- Sc2ZrGaC in P4/mmm: GGA-PBEsol volume 17.4 Å³ per atom
- Zr$_{3}$SSe$_{3}$Te$_{2}$ in P3m1, No. 156: rVV10 lowest optical phonon at the zone centre (negative if imaginary) 20.64 cm⁻¹
- Pb2Sn2Se2STe in Cm, +2% biaxial strain in the (001) plane: HSE06 hybrid DFT strain normal to the (001) plane -2.250 %
- Ca$_{4}$LaB$_{3}$O$_{10}$ in Cm, No. 8, at a pressure of 2.5 GPa: GGA-PBEsol (remark: without LO-TO splitting) top optical phonon 1338 cm⁻¹
- ordered Ge$_{0.5}$Si$_{0.5}$C in P$\bar{4}$m2, No. 115: mBEEF volume 11.0 Å³ per atom
- HfNb$_{3}$CN$_{3}$ in Pm$\bar{3}$m, No. 221: r2SCAN-L density of states within about 0.2 eV of the Fermi level 0.492 states/eV per atom
- Ti2Ge in I4/mcm: vdW-DF2 energy of formation -0.35 eV per atom
- RhPt$_{2}$Pd in P4/mmm, No. 123: HSE06 hybrid DFT bulk modulus 249 GPa
- MgInZn2 in Cmmm: PBEsol+D3(BJ) computed band gap 0.00 eV
- YGaCO in R$\bar{3}$m, No. 166, lattice fixed to that of YAlCO: DFT-LDA computed band gap 0.91 eV
- HfV$_{2}$N in P4/nmm, No. 129: HSE06 hybrid DFT energy of formation -0.94 eV per atom
- tetragonal BaPbO$_{3}$ in I4/mcm, No. 140, ε$_{biax}$ = -1% in the (100) plane: HSE06 hybrid DFT computed band gap 0.38 eV
- ordered Cs$_{0.2}$K$_{0.6}$Rb$_{0.2}$F in Cm, No. 8: GGA-PBEsol mean electronic relative permittivity 2.153, long-wavelength refractive index (mean over directions) 1.468
- ZrAgCd$_{2}$ in P4/mmm, No. 123: GGA-PBEsol computed band gap 0.00 eV
- CdI2-type NiO$_{2}$, uniaxial [1$\bar{1}$00] strain of +0.8%: SevenNet-0+D3(BJ) (machine-learned potential) energy relative to the unstrained cell 0.426 meV/atom, uniaxial stress, positive in tension 1.815 GPa
- Sn$_{2}$ClF$_{5}$ in I4mm, No. 107: HSE06 hybrid DFT energy of formation -2.22 eV per atom
- TiZnRhGa in I$\bar{4}$m2, No. 119: GGA-PBEsol lowest optical phonon at the zone centre (negative if imaginary) 127.2 cm⁻¹
- Y$_{3}$CuZn$_{2}$Al$_{3}$ in P$\bar{6}$2m, No. 189: r2SCAN meta-GGA energy of formation -0.54 eV per atom
- ordered Ge$_{0.25}$Si$_{0.75}$O$_{2}$ in C2/m, No. 12: HSE06 hybrid DFT computed band gap 6.17 eV
- NO$_{2}$ in P$\bar{1}$, No. 2: rVV10 (remark: doubtful: two programs disagree under rVV10) volume 13.0 Å³ per atom [experimental value: NO2 (P21/c): volume = 13.54 Å³/atom (228 K, diffraction)]
- WRuAg2 in Cmcm: OFR2 computed band gap 0.00 eV
- scheelite-type SrMoO$_{4}$: r2SCAN+D3(BJ)-ATM highest zone-centre vibration of the computed cell 904.9 cm⁻¹
- MgInZr8Cu2 in I4/mmm: HISS volume 21.2 Å³ per atom
- BaCa$_{2}$I$_{4}$Br$_{2}$ in C2, No. 5: PET-MAD-S 1.6 (machine-learned potential) volume 42.7 Å³ per atom